Computed values

Task: estimate the HSE06 result for NaCaLaBr6 (space group P3).
Answer: calculated VBM–CBM gap 5.02 eV

Task: estimate the B3PW91 result for TaIrGe (space group F-43m) (on the lattice of TaIrSi).
Answer: calculated VBM–CBM gap 2.03 eV
When unstrained TaIrGe (cubic half-Heusler (LiAlSi-type), F-43m) is measured, the band gap is 1.64 eV (ceramic, 300 K, UV-vis diffuse reflectance).

Task: estimate the N12-SX result for CsRbAl2S4 (space group C2) (-2% [010] uniaxial strain).
Answer: calculated VBM–CBM gap 4.58 eV

Task: estimate the PBE0 result for Al2AsPSe8 (space group P1) (lattice parameters set to Sc2AsPSe8 values).
Answer: calculated VBM–CBM gap 1.80 eV